Si3Ge5 (Pmm2), -1.5% biaxial strain in the (100) plane | DFT (PBEsol) | strain energy Es 5.567 meV per atom | avg. in-plane stress (+ = tension) -2.730 GPa
Ti2MnSn (Fm-3m) | WC (remark: doubtful) | computed band gap 0.00 eV
cadmium metastannate (C2/m), +2% biaxial strain parallel to (010) | HSE06@PBE | computed minimum direct energy gap 1.910 eV [measured: unstrained CdSnO3 (Pnma): band gap = 3.0 eV (powder)]
NiFeO3 (R32) | revPBE | net magnetic moment μ 0.00 μ_B/atom
CuBi2S4, 2D form, lattice fixed to that of MnBi2S4 | DFT (PBEsol) | electronic density of states near the Fermi level (within about 0.2 eV) 0.543 states/eV per atom
TaSi7C8 (P3m1) | PET-OMAD-S (machine-learned potential) | single-crystal elastic constant C44 75.53 GPa
Co3PdSi4 (R3) | PET-OMat-S (machine-learned potential) | B0 199 GPa
disodium oxide (Pnma), ε_[100] = +1%, uniaxial | DFT (PBE) | electron band mass 0.30 m_0
Mn4Se3Te, 2D form, +1.5% uniaxial strain along the shortest lattice vector, other dimensions fixed | WC | net magnetic moment μ 0.69 μ_B/atom
rhombohedral KO3I | DFT (r2SCAN) | orientationally averaged effective hole mass (harmonic average) 0.751 m_0
BaCu3Ga4 (P4/mmm), +1.5% biaxial strain parallel to (001) | DFT (PBE) | computed band gap 0.00 eV
ZnCdGeSiO6 (R3), ε_[0001] = +3%, uniaxial | DFT (PBEsol) | V/N 10.5 A^3/atom
Nb13Mn8Al9 (R3m) | DFT (PBE) | enthalpy of formation -0.23 eV/atom
Al3As2Sb (P3m1), -0.5% biaxial strain parallel to (0001) | DFT (r2SCAN) | perpendicular strain ε⊥ along the (0001) normal 0.216 %
HfTi3Si8 (C222) | DFT (PBEsol) (remark: doubtful: it includes the strain energy of another functional's geometry) | enthalpy of formation -0.64 eV/atom
CoNi (P4/mmm), +1.5% biaxial strain parallel to (001) | EAM (force field) | strain energy Es 4.446 meV per atom | avg. in-plane stress (+ = tension) 4.086 GPa
BaPbZr2O6 (Pmm2), ε_[100] = -3.6%, uniaxial | DFT (PBE) (remark: doubtful) | electron band mass 0.73 m_0
1T-platinum diselenide | r2SCAN+rVV10 | V/N 21.2 A^3/atom [measured: volume = 20.18 Å³/atom (diffraction)]
ZrMo2Nb2N5 (Imm2) | DFT (PBE) | V/N 10.9 A^3/atom
Hf2Au3Al3 (Amm2) | DFT (PBEsol) | theoretical density 12.34 g/cm^3 | mean distance to the closest neighbouring atom 2.778 Å | a-axis length 4.659 Å | unit-cell parameter b 5.996 Å | cell parameter along the c axis 9.916 Å | average distance from the Al site to its 12 nearest neighbors 2.897 Å
Fe5Ni (P-3m1) | DFT (PBE) | V/N 11.8 A^3/atom
Ti2CrS2Se4 (P3m1) | hybrid DFT (HSE06) | largest atomic spin magnetic moment 3.059 Bohr magnetons
TaW3 (Ama2), +2.25% uniaxial strain along [001], other dimensions held | EAM (force field) | strain energy Es 10.23 meV per atom | longitudinal stress in uniaxial tension (+) or compression (−) 8.454 GPa
WMoS4 (P-6m2), ε_[11-20] = +1.2%, uniaxial | GFN1-xTB (tight binding) | strain energy Es 1.248 meV per atom | longitudinal stress in uniaxial tension (+) or compression (−) 1.906 GPa